Calculated properties

We ran r²SCAN on NaLiMg2F6 (sodium lithium magnesium fluoride) in No. 146 and found that its formation energy from the elements is -3.5 eV atom⁻¹.
We ran PBE on CsMnF4 in R-3 and found that its site magnetic moment (max.) is 3.07 Bohr magnetons, its magnetization is 0.38 T and its energy of the lowest non-ferromagnetic order relative to the ferromagnetic state is 5 meV per magnetic atom. As measured, CsMnF4 (P4/n) has an ordered moment of 4 μB (for Mn, 2.2 K, neutron powder diffraction).
We ran r2SCAN+rVV10 on VW4S8Cl2 in No. 156 and found that its volume is 18 Å³/atom.
We ran PBE on Rb3TaTe4 (rubidium tantalum telluride) in No. 36 and found that its formation energy from the elements is -0.8 eV atom⁻¹.
We ran HSE06 on BaPb(CO3)2 in No. 160 and found that its computed VBM–CBM gap is 4.8 eV.
We ran r²SCAN on intermetallic GdGa2 in No. 131 and found that its volume is 21 Å³/atom. In the lab, GdGa2 (P6/mmm) shows a volume of 21.30 Å³/atom (diffraction).
When Rb2AgPtBr6 in I4/mmm is calculated with HSEsol, the site magnetic moment (max.) is 0.39 Bohr magnetons and the magnetization is 0.02 T.
When InAlAs2 (indium aluminum arsenide) in No. 26 is calculated with r2SCAN+rVV10, the net magnetic moment μ is 0.0 Bohr magnetons per atom.
We ran r²SCAN on Mn4FeGe (manganese iron germanide) in No. 12 and found that its computed VBM–CBM gap is 0.0 eV.
When TlEuSe2 in R-3m is calculated with r2SCAN+rVV10, the site magnetic moment (max.) is 6.48 Bohr magnetons, the magnetization is 0.00 T, the absolute spin polarisation at the Fermi level is 0.0 % and the energy of the lowest non-ferromagnetic order relative to the ferromagnetic state is -14 meV per magnetic atom.
When K2Pt3S4 (potassium platinum sulfide) in No. 70 is calculated with HSE06, the computed direct band gap is 2.61 eV.
When LiSO3F in No. 1 is calculated with HSE06, the computed VBM–CBM gap is 7.6 eV.
We ran PBE on CuMnB2O8 in No. 5 and found that its net magnetic moment μ is 0.0 Bohr magnetons per atom.
We ran r²SCAN on LuCuSi (lutetium copper silicide) in No. 187 and found that its net magnetic moment μ is 0.0 Bohr magnetons per atom.
We ran r²SCAN on intermetallic ScNi in No. 63 and found that its G-modulus is 30 GPa and its E-modulus is 82 GPa.
We ran r2SCAN+U+rVV10 on MnGe3O7 in No. 148 and found that its volume is 11 Å³/atom.